{"formula": "CsCl-type caesium auride", "sg": "No. 221", "case": "pressure: 4 GPa", "xc": "PBE", "mean atomic volume [Å^3/atom]": 34, "experiment": "CsAu (Pm-3m) at ambient pressure: volume 38.71 Å³/atom (diffraction)"}
{"formula": "orthorhombic PtSi", "sg": "Pnma", "xc": "MACE-MPA-0 (machine-learned potential)", "mean atomic volume [Å^3/atom]": 15, "experiment": "volume 14.79 Å³/atom (diffraction)"}
{"formula": "manganese(II) selenate", "sg": "No. 63", "case": "ferromagnetic", "xc": "PBE", "mean atomic volume [Å^3/atom]": 14, "experiment": "MnSeO4 (Pnma): volume 13.39 Å³/atom (diffraction)"}
{"formula": "Rb3AuO2", "sg": "R-3c", "xc": "PBE", "mean atomic volume [Å^3/atom]": 26}
{"formula": "CoGa3", "sg": "No. 136", "xc": "PBEsol", "mean atomic volume [Å^3/atom]": 15, "experiment": "volume 15.60 Å³/atom (diffraction)"}
{"formula": "GaInTe2", "sg": "No. 186", "xc": "PBE+D3(BJ)", "mean atomic volume [Å^3/atom]": 32}
{"formula": "InGaSeTe", "sg": "R3m", "xc": "optB88-vdW", "mean atomic volume [Å^3/atom]": 31}
{"formula": "beta-trisilicon tetranitride", "case": "+2.4% equibiaxial strain in (0001)", "xc": "MACE-MPA-0 (machine-learned potential)", "mean atomic volume [Å^3/atom]": 11, "experiment": "unstrained Si3N4 (P63/m): volume 10.39 Å³/atom (200 K, diffraction)"}
{"formula": "Se4WZr", "sg": "No. 123", "xc": "PET-OMat-S (machine-learned potential)", "mean atomic volume [Å^3/atom]": 22}
{"formula": "Pb2SeTe", "sg": "No. 123", "case": "+0.75% strain applied along the [110] axis", "xc": "GFN1-xTB (tight binding)", "mean atomic volume [Å^3/atom]": 29}
{"formula": "rock-salt barium monoselenide", "sg": "No. 225", "xc": "AM05", "mean atomic volume [Å^3/atom]": 36, "experiment": "volume 35.94 Å³/atom (diffraction)"}
{"formula": "ZrNiCu", "sg": "P-62m", "xc": "r2SCAN", "mean atomic volume [Å^3/atom]": 15}
{"formula": "anatase hafnium dioxide", "sg": "No. 141", "xc": "SCAN", "mean atomic volume [Å^3/atom]": 14, "experiment": "HfO2 (P21/c): volume 11.53 Å³/atom (diffraction)"}
{"formula": "CaCdHg6S8", "sg": "No. 111", "case": "pressure: 2 GPa", "xc": "SevenNet-0 (machine-learned potential)", "mean atomic volume [Å^3/atom]": 26}
{"formula": "ZnIn2SnO6", "sg": "P-6m2", "case": "at 10 GPa", "xc": "PBE", "mean atomic volume [Å^3/atom]": 12}
{"formula": "C2SiSn", "sg": "No. 186", "case": "P3m1-ordered, unlike-pair fraction 50%", "xc": "PET-MAD-S 1.6 (machine-learned potential)", "mean atomic volume [Å^3/atom]": 13}
{"formula": "MoS2Se6W3", "sg": "No. 156", "case": "-1.6% equibiaxial strain in (0001)", "xc": "GFN1-xTB (tight binding)", "mean atomic volume [Å^3/atom]": 18}
{"formula": "thallium arsenic selenide", "sg": "No. 160", "xc": "MACE-MPA-0 (machine-learned potential)", "mean atomic volume [Å^3/atom]": 32, "experiment": "volume 28.50 Å³/atom (diffraction)"}
{"formula": "SSe3Sn2", "sg": "No. 6", "xc": "PET-OMAD-S+D3(BJ) (machine-learned potential)", "mean atomic volume [Å^3/atom]": 23}
{"formula": "calcite calcium carbonate", "sg": "No. 167", "case": "pressure: 2 GPa", "xc": "RPBE", "mean atomic volume [Å^3/atom]": 13, "experiment": "CaCO3 (R-3c) at ambient pressure: volume 12.27 Å³/atom (diffraction)"}
{"formula": "titanium orthosilicate", "sg": "No. 164", "case": "pressure: 8 GPa", "xc": "PET-OMat-S (machine-learned potential)", "mean atomic volume [Å^3/atom]": 19}
{"formula": "M'-yttrium orthotantalate", "sg": "No. 13", "case": "-2.25% equibiaxial strain in (001)", "xc": "MACE-MPA-0 (machine-learned potential)", "mean atomic volume [Å^3/atom]": 12, "experiment": "unstrained YTaO4 (P2/c): volume 12.22 Å³/atom (diffraction)"}
{"formula": "Au7NaO4", "sg": "No. 12", "xc": "PBE", "mean atomic volume [Å^3/atom]": 18}
{"formula": "AsIn4P3", "sg": "No. 38", "case": "+1% strain applied along the [001] axis", "xc": "GFN1-xTB (tight binding)", "mean atomic volume [Å^3/atom]": 27}